DFT results

[MACE-MPA-0 (machine-learned potential)] PtPd5 [C2/m]: average volume per atom = 15.5 A^3/atom
[r2SCAN meta-GGA] tetragonal N5TiZr4 [I4/m]: average volume per atom = 11.6 A^3/atom
[PET-OMat-S (machine-learned potential)] monoclinic GeNiP3 [Cc]: average volume per atom = 16.3 A^3/atom
[rVV10] MnC2O6 [R-3]: average volume per atom = 10.4 A^3/atom [measured: MnC2O6 (C2/c): volume 14.68 Å³/atom (diffraction)]
[HSE06 hybrid DFT] monoclinic In4SSe [Pm]: average volume per atom = 26.0 A^3/atom
[DFT (PBEsol)] SnSi2O6 [C222]: average volume per atom = 16.3 A^3/atom
[r²SCAN+D3(BJ)] SeO2 [Pmc21]: average volume per atom = 14.0 A^3/atom [measured: SeO2 (P42/mbc): volume 14.75 Å³/atom (286 K, diffraction)]
[PET-OMAD-S (machine-learned potential)] orthorhombic AsS2Sc4Se [Cmmm]: average volume per atom = 18.4 A^3/atom